Simulation summary

- SnInAlSrO6 (R3, no. 146), (11-20)-plane biaxial strain: +2%: r2SCAN length of lattice vector a 5.380 Å, cell parameter along the c axis 18.07 Å, theoretical density 4.959 g/cm³, average nearest-neighbor distance ⟨dNN⟩ 2.042 Å, minimum first-shell coordination distance d_min of In 2.101 Å, longest In–X distance (X = first-shell neighbor) 2.287 Å
- AlGa3N3P (R3m, no. 160): r2SCAN length of lattice vector a 6.660 Å, cell parameter along the c axis 8.223 Å, theoretical density 4.875 g/cm³, average nearest-neighbor distance ⟨dNN⟩ 1.998 Å
- InGa3As4 (P-4m2): r2SCAN length of lattice vector a 4.078 Å, cell parameter along the c axis 11.60 Å, theoretical density 5.369 g/cm³, average nearest-neighbor distance ⟨dNN⟩ 2.484 Å
- AlCuBaSi2 (I-4m2, no. 119), +0.8% axial strain in the [001] direction: r2SCAN length of lattice vector a 4.382 Å, cell parameter along the c axis 10.37 Å, theoretical density 4.737 g/cm³, average nearest-neighbor distance ⟨dNN⟩ 2.707 Å, minimum first-shell coordination distance d_min of Si 2.532 Å, longest Si–X distance (X = first-shell neighbor) 2.561 Å
- SnHgCu2Se2Te2 (Fmm2, no. 42), +1% axial strain in the [010] direction: r2SCAN length of lattice vector a 8.665 Å, b lattice parameter 8.601 Å, cell parameter along the c axis 11.82 Å, theoretical density 6.479 g/cm³, average nearest-neighbor distance ⟨dNN⟩ 2.536 Å, minimum first-shell coordination distance d_min of Cu 2.450 Å
- tin disulfide (SnS2) (R-3m, no. 166), +3% axial strain in the [1-100] direction: r2SCAN+D3(BJ) length of lattice vector a 3.736 Å, cell parameter along the c axis 53.10 Å, theoretical density 4.336 g/cm³, average nearest-neighbor distance ⟨dNN⟩ 2.565 Å, minimum first-shell coordination distance d_min of S 2.565 Å, longest S–X distance (X = first-shell neighbor) 2.614 Å; vs measured: unstrained SnS2 (rhombohedral R-3m): a = 3.64, c = 53 Å; unstrained SnS2 (α): density 4.5 g/cm³
- PbHgSe (P3m1, no. 156): PBEsol (remark: doubtful) length of lattice vector a 4.299 Å
- ordered SrSe0.8Te0.2 (I4/m, no. 87): r2SCAN length of lattice vector a 10.06 Å, cell parameter along the c axis 6.378 Å, theoretical density 4.540 g/cm³, average nearest-neighbor distance ⟨dNN⟩ 3.114 Å
- Sn2Ag2Ca (Fmmm, no. 69): r2SCAN length of lattice vector a 6.415 Å, b lattice parameter 6.403 Å, cell parameter along the c axis 11.92 Å, theoretical density 6.688 g/cm³, average nearest-neighbor distance ⟨dNN⟩ 2.913 Å, Ca–neighbour distance averaged over the 16 closest atoms 3.617 Å
- ZnBeSe2 (P3m1, no. 156), -1.5% axial strain in the [0001] direction: r2SCAN length of lattice vector a 3.833 Å, cell parameter along the c axis 6.229 Å, theoretical density 4.869 g/cm³, average nearest-neighbor distance ⟨dNN⟩ 2.285 Å, minimum first-shell coordination distance d_min of Se 2.214 Å, longest Se–X distance (X = first-shell neighbor) 2.418 Å
- Rb2PbSe2O8 (R-3m): r2SCAN length of lattice vector a 5.783 Å, cell parameter along the c axis 21.98 Å, theoretical density 5.196 g/cm³, average nearest-neighbor distance ⟨dNN⟩ 1.892 Å
- B19 PtMo, -1% axial strain in the [001] direction: r2SCAN length of lattice vector a 4.487 Å, b lattice parameter 2.736 Å, cell parameter along the c axis 4.905 Å, theoretical density 16.05 g/cm³, average nearest-neighbor distance ⟨dNN⟩ 2.736 Å, minimum first-shell coordination distance d_min of Mo 2.736 Å; vs measured: PtMo (Pmma): a = 4.475, b = 2.729, c = 4.914 Å (on the paper's own axes); unstrained PtMo (phase not stated): density 15.7 g/cm³ (approximate)
- Pt3SrP (P4mm, no. 99): PBEsol length of lattice vector a 4.079 Å, cell parameter along the c axis 5.386 Å, theoretical density 13.04 g/cm³, average nearest-neighbor distance ⟨dNN⟩ 2.444 Å
- AcCsTeSe (R3m, no. 160), +0.5% axial strain in the [11-20] direction: r2SCAN length of lattice vector a 4.737 Å, cell parameter along the c axis 26.40 Å, theoretical density 5.483 g/cm³, average nearest-neighbor distance ⟨dNN⟩ 3.350 Å, minimum first-shell coordination distance d_min of Te 3.346 Å, longest Te–X distance (X = first-shell neighbor) 3.349 Å
- TaW5 (Cmmm), at 3 GPa: r2SCAN length of lattice vector a 4.489 Å, b lattice parameter 9.541 Å, cell parameter along the c axis 4.489 Å, theoretical density 19.00 g/cm³, average nearest-neighbor distance ⟨dNN⟩ 2.740 Å, minimum first-shell coordination distance d_min of W 2.729 Å
- chalcopyrite magnesium germanium phosphide: r2SCAN length of lattice vector a 5.757 Å, cell parameter along the c axis 10.62 Å, theoretical density 3.000 g/cm³, average nearest-neighbor distance ⟨dNN⟩ 2.382 Å, P–neighbour distance averaged over the 4 closest atoms 2.434 Å; vs measured: MgGeP2 (sphalerite, F-43m): density 2.92 g/cm³ (298 K, X-ray)